Simulation summary

We ran r²SCAN on Ir3Sn4 (space group R-3m) and found that its ΔH$_{f}$ is -0.26 eV/atom.
We ran PET-OMat-S (machine-learned potential) on Co$_{2}$Rh$_{5}$Pt (space group I4/mmm) and found that its bulk modulus is 200 GPa.
When Rb$_{2}$Ge$_{2}$Se$_{5}$ (space group P2$_{1}$/c) is calculated with HSE, the density ρ is 3.597 g/cm³, the mean NN distance is 2.571 Å, the a-axis length is 10.35 Å, the unit cell dimension b is 10.33 Å, the lattice parameter c is 24.62 Å and the β (conventional cell) is 93.90 deg. In the lab, Rb2Ge2Se5 (phase not stated) shows a density of 4.04 g/cm³ (calculated from X-ray cell).
We ran HSE on BaMoO4 (space group I41/a) (at 16 GPa) and found that its cell volume per atom is 14.1 Å³/atom.
When TiCr$_{2}$Pd$_{9}$ (space group P4/mmm) is calculated with MACE-MPA-0 (machine-learned potential), the ΔH$_{f}$ is -0.28 eV/atom.
We ran GGA-PBEsol on Mn$_{2}$CoPtNi$_{2}$ (space group P4mm) and found that its cell volume per atom is 11.9 Å³/atom.
We ran HSE06+D3 on C$_{3}$H$_{5}$AuClN (space group P2$_{1}$/m) and found that its cell volume per atom is 12.9 Å³/atom.
When TaP (space group P-62m) is calculated with AM05, the ΔH$_{f}$ is -0.35 eV/atom.
We ran r²SCAN on CoCu2Al4 (space group C2/m) (+2% biaxial strain in the (001) plane) and found that its cell volume per atom is 13.4 Å³/atom.
We ran MGGAC on YNbO$_{4}$ (space group I4$_{1}$/amd) and found that its harmonic mean of the directional hole effective masses is 1.561 m_0.
When TaW$_{3}$Se$_{8}$ (space group P-6m2) (-1% [11-20] uniaxial strain) is calculated with HSE06+D3(BJ), the calculated band gap is 0.00 eV.
When Ni$_{2}$In$_{3}$ (space group P-3m1) (+0.75% [11-20] uniaxial strain) is calculated with WC, the electronic DOS in a window of about ±0.2 eV centered on the Fermi energy is 0.344 states/eV per atom.
When TiMnFe$_{4}$ (space group F-43m) is calculated with r²SCAN (remark: doubtful), the cell volume per atom is 12.9 Å³/atom.
When Bi$_{3}$SbSeTe$_{5}$ (space group Pm) (ε$_{biax}$ = -0.5% in the (001) plane) is calculated with r²SCAN+D3(BJ), the strain-induced change in total energy is 0.388 meV atom⁻¹ and the ⟨σ$_{∥}$⟩ (tension positive) is -0.360 GPa.
When RuPt$_{6}$Ni (space group P4/mmm) is calculated with GGA-PBEsol, the a-axis length is 3.859 Å, the lattice parameter c is 7.663 Å, the density ρ is 19.36 g/cm³ and the mean NN distance is 2.714 Å.
We ran PBEsol+U on U4Te3O4 (space group I4/mmm) and found that its total magnetic moment per atom is 0.91 Bohr magnetons per atom.
When AgCoNi$_{2}$ (space group Imm2) is calculated with GGA-PBEsol, the cell volume per atom is 12.0 Å³/atom.
When C10H8N6 (space group P21) (at 1 GPa) is calculated with LDA, the calculated minimum direct energy gap is 3.691 eV.
When Zr$_{6}$TiV$_{3}$Ag$_{2}$ (space group I4mm) is calculated with GGA-PBEsol (remark: doubtful), the total magnetic moment per atom is 0.04 Bohr magnetons per atom.
We ran HSE on NaYSSe (space group R3m) (+1.5% [0001]/[1-100] shear strain) and found that its calculated minimum direct energy gap is 3.828 eV, its median optical transition energy is 7.004 eV, its strain-induced change in total energy is 0.394 meV atom⁻¹ and its shear stress τ is 0.357 GPa.
When Mg4Nb2O9 (space group P3) is calculated with GGA-PBEsol, the cell volume per atom is 10.9 Å³/atom. Measurements on Mg4Nb2O9 (P-3c1) find a volume of 10.79 Å³/atom (diffraction).
We ran PET-OMAD-S (machine-learned potential) on ordered TlBr$_{0.8}$I$_{0.2}$ (space group C2/m) and found that its cell volume per atom is 36.2 Å³/atom.
We ran GGA-PBEsol on NbTa$_{5}$Mo$_{6}$ (space group Immm) (P = 9 GPa) and found that its cell volume per atom is 15.8 Å³/atom.
We ran GGA-PBEsol on Mn$_{2}$Mg$_{5}$Ga (space group Pbam) and found that its ΔH$_{f}$ is 0.17 eV/atom.
We ran GGA-PBEsol on GdY$_{2}$Ag$_{3}$In$_{3}$ (space group Amm2) and found that its first-shell In bond distance (max.) is 3.433 Å.
When Pt5InGe (space group P4/mmm) is calculated with GGA-PBEsol, the bulk modulus is 218 GPa.
When beta-UCdO$_{4}$ (uniaxially strained by +2.4% along [001], zero transverse strain) is calculated with r²SCAN, the strain-induced change in total energy is 8.528 meV atom⁻¹ and the uniaxial stress (tension positive) is 7.720 GPa.
When SrHg3Ga (space group I4mm) is calculated with HSE, the calculated band gap is 0.00 eV.
When HfTi3MoS10 (space group P3m1) is calculated with HSE, the calculated band gap is 0.00 eV.
When W$_{2}$TiO$_{6}$ (space group P-6m2) is calculated with HSE (remark: doubtful: it includes the strain energy of another functional's geometry), the ΔH$_{f}$ is -2.10 eV/atom.
When Sc$_{5}$PSe$_{4}$ (space group I4/m) (P = 8 GPa) is calculated with SevenNet-l3i5 (machine-learned potential), the cell volume per atom is 18.8 Å³/atom.
We ran r²SCAN on Al5GaInAs7 (space group R3m) and found that its elastic stiffness c13 is 35.85 GPa, its elastic stiffness c33 is 147.1 GPa, its elastic stiffness c44 is 36.93 GPa, its ν (Hill average) is 0.256, its Vickers hardness H$_{V}$ from an empirical formula is 6.367 GPa and its v$_{L}$ (polycrystal) is 5.505 km s⁻¹.